{"formula": "Pb2CdSnSe4", "sg": "R3m", "case": "+1.6% uniaxial strain along [0001], other dimensions held", "xc": "r²SCAN", "calculated smallest direct gap [eV]": 0.671}
{"formula": "In2CF2", "sg": "P-3m1", "xc": "r2SCAN0", "calculated smallest direct gap [eV]": 1.530}
{"formula": "Sr2ScO3H", "sg": "I4mm, No. 107", "case": "at the lattice parameters of Sr2AlO3H", "xc": "r²SCAN", "calculated smallest direct gap [eV]": 4.702}
{"formula": "Ba2LuPO6", "sg": "Fm-3m, No. 225", "xc": "DD-r2SCANH", "calculated smallest direct gap [eV]": 7.238}
{"formula": "NaCs4NBr2", "sg": "R-3m", "xc": "TASK", "calculated smallest direct gap [eV]": 1.289}
{"formula": "In2AlAs2Sb", "sg": "I-4m2, No. 119", "case": "under 6 GPa", "xc": "r2SCAN0", "calculated smallest direct gap [eV]": 2.113}
{"formula": "Sc2AlN3", "sg": "Immm", "case": "-0.5% uniaxial strain along [001]", "xc": "r²SCAN", "calculated smallest direct gap [eV]": 2.048}
{"formula": "2H-tungsten disulfide", "xc": "HSE06+D3", "calculated smallest direct gap [eV]": 2.325, "expt.": "smallest direct gap 1.98 eV (300 K, A exciton transition energy, exciton binding not added)"}
{"formula": "barium calcium tungstate (Ba2CaWO6)", "sg": "C2/m, No. 12", "case": "uniaxial strain ∥ [001]: -2%", "xc": "PBEsol", "calculated smallest direct gap [eV]": 2.953, "expt.": "unstrained Ba2CaWO6 (I4/m): optical gap 3.6 eV (at room temperature, from the onset of optical absorption)"}
{"formula": "K2Cd2SSe2", "sg": "C2/m", "xc": "HSE06", "calculated smallest direct gap [eV]": 2.306}
{"formula": "tantalum sulfide Ta2S5", "sg": "C2/m, No. 12", "xc": "r²SCAN", "remark": "doubtful: the gap is so narrow that the bands may be crossed or inverted", "calculated smallest direct gap [eV]": 0.378}
{"formula": "trigonal Se", "sg": "P3121", "case": "+2.25% shear strain between [0001] and [1-100]", "xc": "QSGW", "calculated smallest direct gap [eV]": 2.063, "expt.": "unstrained Se (P3221): smallest direct gap 1.95 eV (at an unstated temperature)"}
{"formula": "ordered CdS0.4Se0.4Te0.2", "sg": "R3m, No. 160", "xc": "HSE06", "calculated smallest direct gap [eV]": 0.758, "hole mass (harmonic mean over directions) [m_e]": 0.330}
{"formula": "rubidium potassium calcium hydride RbKCaH4", "sg": "I4mm, No. 107", "case": "[001], [100] shear strain component = +5.4%", "xc": "HSE06", "calculated smallest direct gap [eV]": 4.478, "energy relative to the unstrained cell [meV/atom]": 2.267, "shear stress [GPa]": 0.654}
{"formula": "Cd3BiClI2", "sg": "Pm, No. 6", "xc": "HSE06", "calculated smallest direct gap [eV]": 0.655}
{"formula": "As2S2Te", "sg": "R3m, No. 160", "xc": "HSE06", "calculated smallest direct gap [eV]": 1.257}
{"formula": "InC3O6H3", "sg": "R3m, No. 160", "xc": "LDA", "calculated smallest direct gap [eV]": 3.139}
{"formula": "BaAlGaB2O7", "sg": "R3, No. 146", "case": "uniaxial strain ∥ [11-20]: +1.2%", "xc": "DD-RSH-CAM", "calculated smallest direct gap [eV]": 8.904}
{"formula": "β-silicon nitride", "xc": "GFN1-xTB (tight binding)", "calculated smallest direct gap [eV]": 5.209, "expt.": "Si3N4 (cubic spinel, Fd-3m): band gap 4.8 eV (powder, soft X-ray absorption and emission spectroscopy)"}
{"formula": "TiTeSe2S2", "sg": "P-1", "case": "on the lattice of HfTeSe2S2", "xc": "rev-vdW-DF2", "calculated smallest direct gap [eV]": 0.179}
{"formula": "InPS3Se", "sg": "P1, No. 1", "case": "uniaxial strain ∥ [001]: -3%", "xc": "N12", "calculated smallest direct gap [eV]": 2.349}
{"formula": "monoclinic wolframite scandium niobate", "case": "uniaxial strain ∥ [001]: +1%", "xc": "HSE06", "calculated smallest direct gap [eV]": 5.177, "energy relative to the unstrained cell [meV/atom]": 0.804, "uniaxial stress, positive in tension [GPa]": 2.251, "expt.": "unstrained ScNbO4 (monoclinic wolframite-type, P2/c): band gap 4.8 eV (powder, UV-vis diffuse reflectance)"}
{"formula": "KTiF5", "sg": "Immm", "case": "on the lattice of KZrF5", "xc": "r²SCAN", "calculated smallest direct gap [eV]": 4.728}
{"formula": "2H-copper aluminum oxide", "sg": "P63/mmc, No. 194", "case": "under biaxial strain of +1.6% in the (10-10) plane", "xc": "HSE06", "calculated smallest direct gap [eV]": 3.944, "energy relative to the unstrained cell [meV/atom]": 7.454, "mean in-plane stress, positive in tension [GPa]": 7.266}
{"formula": "SiSSe", "sg": "C2/m, No. 12", "case": "under biaxial strain of -1.5% in the (001) plane", "xc": "r2SCAN+D3(BJ)", "calculated smallest direct gap [eV]": 2.840}
{"formula": "magnesium aluminum gallium oxide Mg3AlGaO6", "sg": "R3m, No. 160", "xc": "HSE06", "calculated smallest direct gap [eV]": 4.853, "hole mass (harmonic mean over directions) [m_e]": 3.515}
{"formula": "ordered LiGaS1.5Se0.5", "sg": "C2, No. 5", "xc": "r2SCAN+rVV10", "calculated smallest direct gap [eV]": 3.280}
{"formula": "gallium aluminum nitride GaAl2N3", "sg": "P3m1, No. 156", "xc": "PBEsol", "calculated smallest direct gap [eV]": 2.953, "expt.": "GaAl2N3 (alloy, P63mc): band gap 4.87 eV (film, optical transmittance and reflectance)"}
{"formula": "LaSH", "sg": "P63/mmc, No. 194", "xc": "HSE06", "calculated smallest direct gap [eV]": 3.145, "hole mass (harmonic mean over directions) [m_e]": 0.606}
{"formula": "yttrium scandium gallium nitride YScGaN3", "sg": "P3m1, No. 156", "case": "uniaxial strain ∥ [1-100]: +1.5%", "xc": "HSE06", "calculated smallest direct gap [eV]": 2.876}
{"formula": "Mg4HfSiO8", "sg": "F-43m", "xc": "HSE06", "calculated smallest direct gap [eV]": 6.186}
{"formula": "cubic perovskite strontium metasilicate", "xc": "mBJ", "calculated smallest direct gap [eV]": 4.971}